{"formula": "TaWN₂", "sg": "No. 44", "case": "+0.5% equibiaxial strain in (001)", "xc": "DFT (LDA)", "density of states within about 0.2 eV of the Fermi level [states/eV per atom]": 0.355, "mean Fermi velocity [10⁵ m/s]": 5.367}
{"formula": "cubic perovskite PbSnO₃", "sg": "No. 221", "experimental value": "PbSnO3 (Fd-3m): band gap 2.8 eV (powder, UV-vis diffuse reflectance)", "xc": "DFT (LDA)", "computed band gap [eV]": 1.24}
{"formula": "Zr₃Ag", "sg": "No. 221", "case": "-1.5% biaxial (001) strain at constant perpendicular cell length", "xc": "DFT (PBEsol)", "density of states within about 0.2 eV of the Fermi level [states/eV per atom]": 1.254, "mean Fermi velocity [10⁵ m/s]": 2.984, "energy relative to the unstrained cell [meV/atom]": 7.018, "mean in-plane stress, positive in tension [GPa]": -3.666}
{"formula": "Tl₂SbBr", "sg": "No. 187", "xc": "DFT (LDA)", "remark": "without LO-TO splitting", "highest zone-center phonon frequency [cm⁻¹]": 154}